Computed values

Mg2ZnO3 (C2/m) was studied in PBE+D3(BJ) (remark: doubtful: it includes the strain energy of another functional's geometry), where its formation energy from the elements equals -2.32 eV/atom.
Within DFT-PBEsol, BaPtSb (No. 187) is found to have an a-axis lattice constant of 4.534 Å, a unit-cell edge length c of 4.850 Å, a theoretical density of 8.733 g/cc, an average nearest-neighbor distance ⟨dNN⟩ of 2.935 Å and a mean nearest-neighbour (NN) distance of barium for a coordination number of 12 of 3.569 Å. As measured, BaPtSb (P-6m2) has a = 4.535, c = 4.884 Å.
Within AM05, neutral antisite Ge on the Pt sublattice (next to 2 Ge, 6 Pt and 2 Si) in Pt8GeSi3 (No. 12) (24-site supercell) is found to have an electronic density of states near the Fermi level (within about 0.4 eV) of 0.365 states/eV per atom.
Within DFT-PBE, TiTaSi2 (No. 166) is found to have an a-axis lattice constant of 3.602 Å and a unit-cell edge length c of 17.90 Å.
Neutral N in an interstitial position in fcc Cu (27 atoms per supercell, pure elements as reference) was studied in AM05 (remark: doubtful: it includes the strain energy of another functional's geometry), where its E_form equals 2.15 eV.
Within DFT-PBE, a (100) slab of YTaO4 (No. 4) (5.2 Å thick) is found to have an electron affinity χ of 3.73 eV.
A nanosheet of BiSbTe3 (No. 12) (1L nanosheet) was studied in PBE+D3(BJ), where its energy of cleavage equals 0.45 J m⁻².
A (11-20) slab of YAlN2 (No. 166) (9.6 Å thick) was studied in DFT-PBEsol, where its electron affinity χ equals 1.95 eV.
A (100) slab of In2AlAs3 (No. 119) (10.5 Å thick) was studied in HSEsol, where its electron affinity χ equals 4.06 eV.
Within optB88-vdW, a (110)-oriented film of TaTe4 (approx. thickness 9 Å, Se instead of the outermost Te) is found to have an electronic density of states near the Fermi level (within about 0.2 eV) of 0.436 states/eV per atom.
A neutral Pd monovacancy in ScPdSb (No. 44) ((110) biaxial strain ε = +0.75% (indexed on the ordered crystal's axes), 24 atoms per cell, elemental reference states) was studied in DFT-PBEsol, where its E_form equals 1.89 eV.
Within PBE0@PBE, Zn4S3Se (No. 8) is found to have a calculated VBM–CBM gap of 3.74 eV.
Within WC, a nanosheet of AlN is found to have an electron affinity χ of 1.70 eV.
A Fe-on-Ga substitution in GaAl3N4 (No. 156) (site fraction 1/4) was studied in HSE03, where its calculated largest eigenvalue gap in the neighborhood of the Fermi level equals 2.851 eV, its calculated HOMO-LUMO energy gap ΔEHL equals 2.851 eV, its M_tot per cell equals 5 μ_B and its largest single-site spin moment (m_max) equals 4.004 μ_B. When Al0.75Ga0.25N (alloy, wurtzite, P63mc) is measured, the band gap is 5.25 eV (film, 300 K, deep-UV photoluminescence).
Neutral antisite Bi on the As sublattice (next to 3 Bi) in Bi3As5 (No. 160) (32-site supercell) was studied in DFT-PBE, where its average outward movement of the atoms coordinating the defect site equals 0.167 Å and its maximum change in position of a host atom equals 0.168 Å.
Within LDA (VWN), Sc2AgAl (No. 225) is found to have a calculated VBM–CBM gap of 0.00 eV.
A sheet of Ni2SeTe (P4mm) (3 layers) was studied in PBE+D3(BJ), where its average nearest-neighbor distance ⟨dNN⟩ equals 2.398 Å, its vertical height h between the lowest and highest atoms equals 14.27 Å and its average interlayer spacing equals 5.499 Å.
Within MS2, the (100) surface of SnGe (Fmmm) (5.5 Å film) is found to have a calculated VBM–CBM gap of 0.00 eV.
A nanosheet of WMoTe4 (No. 8) (4 monolayers) was studied in PBE+D3(BJ) (remark: doubtful), where its ionization potential equals 4.68 eV.
SnSi4GeN8 (No. 6) was studied in PET-OMat-S+D3(BJ) (machine-learned potential), where its cell volume per atom equals 11.7 Å3/atom.
Al2AsSb (No. 156) was studied in DFT-PBEsol, where its cell volume per atom equals 26.0 Å3/atom.
Within PET-MAD-S 1.6 (machine-learned potential), the (100) surface of TaVO5 (Pmn21) (5.6 Å film) is found to have a surface energy of 0.60 J m⁻².
A (100) slab of ZrS2 (No. 29) (12.8 Å thick) was studied in DFT (LDA) (remark: doubtful: it includes the strain energy of another functional's geometry), where its surface energy equals 1.12 J m⁻².
Within DFT-PBE, a neutral Au monovacancy in PdAu (No. 166) (32-site supercell) (remark: doubtful) is found to have an electronic density of states near the Fermi level (within about 0.4 eV) of 0.660 states/eV per atom.